Computed values

ZrRhBi in F-43m by HSE06 hybrid DFT -> theoretical electronic band gap 1.34 eV
NbP in I4_1md, #109 by HSE06 hybrid DFT -> theoretical electronic band gap 0.00 eV; vs experiment: band gap = 0 eV (a metal, no gap)
Ta2Zn3Al in R-3m, #166 by r2SCAN meta-GGA -> theoretical electronic band gap 0.00 eV
MoTe2 in R-3m, #166 by HSE06 hybrid DFT -> theoretical electronic band gap 1.26 eV; vs experiment: MoTe2 (phase not stated): band gap = 1.0 eV (bulk)